DFT results

Crystal & Symmetry & Functional & Result & lab value \\
\hline
La3Ge2Cl3 & #12 & r2SCAN+rVV10 & net moment 0.00 μB/atom & - \\
CsHBr4 & #8 & r2SCAN meta-GGA & density 3.72 g/cm³; cohesive energy 2.21 eV/atom & - \\
phase III anhydrous sodium sulfate & - & r2SCAN meta-GGA & volume 12.3 Å³/atom & volume = 12.57 Å³/atom (diffraction) \\
ScPd5Be2 & #139 & isotropic Eliashberg theory in PBEsol & superconducting temperature by isotropic Eliashberg theory 0.0 K & - \\